Calculated properties

crystal & symmetry & system & theory & remark & result & experimental value \\
\hline
cubic perovskite barium zirconate & - & -3% biaxial strain in the (001) plane & GGA-PBE & - & frequency of the lowest Γ-point optical mode (negative values denote imaginary frequencies) -54.11 cm⁻¹; average electronic part of the relative permittivity 4.870 & unstrained BaZrO3 (Pm-3m): electronic permittivity 4 \\
gallium selenide & - & nanosheet, +1.6% biaxial strain in its plane & GGA-PBEsol & - & ionization potential 5.80 eV & - \\
Ba$_{2}$Cu$_{2}$PSb & P-6m2 & - & GGA-PBEsol & - & cell volume per atom 25.6 Å³/atom & - \\
cadmium sulfide & F-43m & on the lattice of CdSe & DFT-LDA & - & theoretical minimum vertical band gap 0.590 eV & unstrained CdS (zincblende, F-43m): band gap 2.4 eV (300 K, direct) \\
CsCdF2I & Pmmm & -0.5% biaxial strain in the (001) plane & GGA-PBEsol & - & electron band mass 0.35 m₀ & - \\
zinc diselenide & P6$_{3}$/mmc & - & PBE+D3(BJ) & - & cell volume per atom 20.1 Å³/atom & - \\
wurtzite AlSb & P63mc & - & vdW-DF-C09 & - & frequency of the lowest Γ-point optical mode (negative values denote imaginary frequencies) 50.66 cm⁻¹ & - \\
AlBN$_{2}$ & R3m & -2% biaxial strain in the (0001) plane & TPSS & doubtful & m$_{h}$* (harmonic average over directions) 0.705 m₀ & - \\
Li6PAs & P-6m2 & +4.5% biaxial strain in the (10-10) plane, other dimensions held & optB86b-vdW & - & theoretical band gap 0.66 eV & - \\
sodium thioantimonite & R3c & at 2 GPa & HSE06@PBE & - & theoretical band gap 3.17 eV & - \\
Zr3Ti3Hg2 & R32 & - & PET-OMat-S (machine-learned potential) & - & E$_{f}$ -0.11 eV per atom & - \\
Ge$_{2}$As$_{2}$Te$_{5}$ & P-3m1 & P-3m1 order with 43% unlike pairs & PET-OMat-S (machine-learned potential) & doubtful: it includes the strain energy of another functional's geometry & ΔE relative to the P-3m1 ordered structure (29% unlike pairs) 0.039 meV/atom & - \\
strontium iodide & Pnma & +0.75% uniaxial strain along [100] & GGA-PBE & - & E$_{strained}$ − E$_{unstrained}$ 0.108 meV/atom; uniaxial stress σ (positive in tension) 0.119 GPa & - \\
FeSi-type cobalt monosilicide & - & - & GGA-PBEsol & - & mass per unit volume 6.846 g cm⁻³; average nearest-neighbor distance 2.297 Å; cell length a 4.387 Å; average Si-site bond length (13 nearest neighbors) 2.519 Å & density 6.57 g/cm³, a = 4.438 Å (cubic chiral CoSi (B20)) \\
MgCdGe$_{2}$O$_{4}$ & P4mm & - & HSE & - & theoretical band gap 1.41 eV & - \\
Cs$_{2}$FCl & R-3m & -1.2% biaxial strain in the (0001) plane & PBE+D3 & - & E$_{strained}$ − E$_{unstrained}$ 0.685 meV/atom; average in-plane stress (σ$_{xx}$ + σ$_{yy}$)/2 (tensile > 0) -0.258 GPa & - \\
W2Al2BC & Amm2 & - & GGA-PBEsol & - & DOS within ~0.2 eV of E$_{F}$ 0.332 states/eV per atom & - \\
Nb$_{6}$Ni$_{16}$Si$_{7}$ G phase & - & - & GGA-PBE & - & largest single-site spin moment (m$_{max}$) 0.000 Bohr magnetons & - \\
YAl$_{3}$O$_{6}$ & C2/m & - & SevenNet-l3i5 (machine-learned potential) & without LO-TO splitting & maximum zone-center phonon frequency (no LO-TO splitting) 846 cm⁻¹ & - \\
HfPd$_{5}$ & F-43m & at 2.5 GPa & GGA-PBE & - & cell length a 7.303 Å; mass per unit volume 12.12 g cm⁻³; average nearest-neighbor distance 2.727 Å; shortest Hf–neighbor distance in the first coordination shell 3.028 Å; maximum distance from Hf to its first-shell neighbors 3.162 Å; volumetric strain -1.414 % & - \\
Sn$_{3}$Si$_{2}$C$_{3}$ & Pm & - & GGA-PBEsol & - & mean radius of the first coordination shell around the tin site 2.227 Å & - \\
Zn$_{2}$GeSiN$_{4}$ & P2$_{1}$ & -3% uniaxial strain along [100] & GGA-PBE & - & theoretical minimum vertical band gap 2.505 eV & - \\
Pb2SeTe & Imma & - & GGA-PBE & - & theoretical band gap 0.24 eV & PbSe0.5Te0.5 (alloy, Fm-3m): band gap 0.3 eV (300 K, optical gap) \\
CdAl$_{2}$Se$_{2}$Te$_{2}$ & C2 & - & SevenNet-0 (machine-learned potential) & without LO-TO splitting & maximum zone-center phonon frequency (no LO-TO splitting) 341 cm⁻¹ & - \\